Simulation summary

orthorhombic TaNbO5 in No. 26 by HSE06@PBE => calculated minimum direct band gap 4.638 eV
tetragonal Sr2HfSnO6 in No. 123 by AM05 => calculated minimum direct band gap 3.736 eV
rhombohedral Mg3InGaO6 in No. 160 by DFT (r2SCAN) => calculated minimum direct band gap 2.854 eV
tetragonal HfO2 (hafnium oxide) in No. 137 by GW (G0W0 from LDA) => calculated minimum direct band gap 6.554 eV; vs expt.: HfO2 (monoclinic, P21/c): smallest direct gap = 5.61 eV (powder, 300 K, diffuse reflectance)
MgSn2ZnO4 in Imm2, at 3 GPa by r2SCAN+rVV10 => calculated minimum direct band gap 1.657 eV
hexagonal ordered W0.25Mo0.75S2 in No. 187, biaxial ε∥ = -0.5%, (0001) plane by PBE+D3(BJ) => calculated minimum direct band gap 1.637 eV
GeSb2S2Te2, sheet, in-plane εxx = εyy = +1.6% by HSE06@PBE => calculated minimum direct band gap 1.409 eV
ordered W0.5Mo0.5S2, sheet, in-plane εxx = εyy = -0.75% by DFT-PBE => calculated minimum direct band gap 1.805 eV
SnI2 (tin(II) iodide), sheet by PW91 => calculated minimum direct band gap 2.429 eV
zinc blende Si0.5Ge0.5 in No. 216 by GW (G0W0 from PBE) => calculated minimum direct band gap 2.458 eV
trigonal ordered GaP0.5As0.5 in No. 156, biaxial ε∥ = +2.4%, (0001) plane by DFT-PBE => calculated minimum direct band gap 0.559 eV; vs expt.: GaP0.5As0.5 (alloy, F-43m): smallest direct gap = 2.04 eV (polycrystal, 1e+17 carriers per cm³, 300 K, electroreflectance)
Cd7S3Se2Te2 in Imm2, +1% biaxial strain in the (010) plane, other dimensions held by DFT-PBE => calculated minimum direct band gap 0.334 eV
rhombohedral ordered Sc0.5In0.5N in No. 166, +0.75% axial strain in the [0001] direction by GW (G0W0 from PBE) => calculated minimum direct band gap 2.966 eV
monoclinic La2Y2N3F3 in No. 6, +1.6% uniaxial deformation along [001], cell otherwise fixed by DFT-PBE => calculated minimum direct band gap 2.385 eV
KCu3S2 in C2/m by DFT-PBE => calculated minimum direct band gap 0.567 eV; vs expt.: band gap = 1.46 eV (powder, UV-vis absorption)
Ga3AlN4 in P3m1, at 5 GPa by HSE06@PBE => calculated minimum direct band gap 3.867 eV; vs expt.: Ga3AlN4 (alloy, P63mc): band gap = 3.95 eV (film, 106 nm, 300 K, spectroscopic ellipsometry)